Computed values

S5Se3W4 (Cm, monoclinic), under uniaxial strain of -1% in the [001] direction
functional: PBE+D3(BJ)
distance from tungsten to the furthest atom in its first coordination sphere: 2.530 Å
average transverse strain: 0.168 %

In4PAs3 (P3m1)
functional: GFN1-xTB (tight binding)
atomic volume: 27.7 Å^3/atom

CdPbSSe (R3m, rhombohedral)
functional: PET-OMat-S (machine-learned potential)
wavenumber of the lowest-lying optical phonon at the Brillouin zone centre (negative if imaginary): 24.61 1/cm

rock-salt CaO (Fm-3m), +3% biaxial strain in the (001) plane, other dimensions held
functional: PBEsol+D4
remark: without LO-TO splitting
highest Γ-point phonon frequency: 287 1/cm
expt.: unstrained CaO (Fm-3m): highest zone-centre phonon = 295 cm⁻¹ (infrared dielectric response)

HgMgS2 (P4/mmm, tetragonal)
functional: r²SCAN
atomic volume: 19.6 Å^3/atom

B4ReTc (C2/m, monoclinic), under biaxial strain of +0.75% in the (001) plane
functional: PBEsol
distance from rhenium to the furthest atom in its first coordination sphere: 2.261 Å
lattice strain perpendicular to the (001) planes: -0.361 %

As2Ni2Sr (P4/nmm, tetragonal), keeping the SrPt2As2 lattice
functional: PBEsol
mean nearest-neighbour (NN) spacing: 2.655 Å
mean distance between the Ni site and its first-shell neighbors: 2.515 Å

AlGa2In2N5 (C2221, orthorhombic)
functional: PBE
hole effective mass m_h* harmonically averaged over directions: 0.268 mₑ